1. InGa$_3$As$_2$P$_2$ (space group Pmm2): OFR2 volume 22.4 Å3/atom
2. Sr$_4$Ni$_2$Pt$_6$Si$_3$Ge$_5$ (space group Fmm2): MACE-MPA-0 (machine-learned potential) volume 19.1 Å3/atom
3. Nb-Au compound Nb$_2$Au (space group Fmmm): PBEsol volume 17.1 Å3/atom
4. zirconium gold gallium nitride (Zr$_4$AuGaN$_2$) (space group P-6m2): r2SCAN volume 16.3 Å3/atom
5. scheelite yttrium orthoniobate: r2SCAN volume 12.4 Å3/atom; vs experiment: YNbO4 (C2/c): volume = 12.22 Å³/atom (diffraction)
6. potassium silver arsenide (K$_3$Ag$_3$As$_2$) (space group R-3m): LAK volume 29.1 Å3/atom; vs experiment: volume = 27.64 Å³/atom (diffraction)
7. BaSrHfS4 (space group Cmmm): PBEsol volume 25.9 Å3/atom
8. Mn-Fe-Co compound Mn$_2$Fe$_2$Co (space group R-3m): MACE-MPA-0 (machine-learned potential) volume 11.2 Å3/atom
9. Sc-Sn compound Sc$_3$Sn (space group Pm-3m): r2SCAN volume 23.0 Å3/atom
10. Mg$_2$CdY$_3$Au$_2$Ag (space group Amm2): HSEsol+SOC volume 22.1 Å3/atom
11. Mg-Y-Cd compound MgY$_2$Cd$_4$ (space group C2/m): r²SCAN+D3(BJ)-ATM volume 23.8 Å3/atom
12. NbTi$_2$SiC$_4$ (space group P3m1): r2SCAN volume 12.6 Å3/atom
13. Nb$_4$C$_2$SiGe (space group P-6m2): PBEsol volume 13.9 Å3/atom
14. IrAsTe (space group P2$_1$/c): r2SCAN volume 20.7 Å3/atom
15. V-Pd compound V$_5$Pd$_7$ (space group C2/m): PET-MAD-S 1.6 (machine-learned potential) volume 14.0 Å3/atom
16. Y-Sn compound Y$_3$Sn$_7$ (space group Cmmm): SevenNet-0 (machine-learned potential) volume 26.5 Å3/atom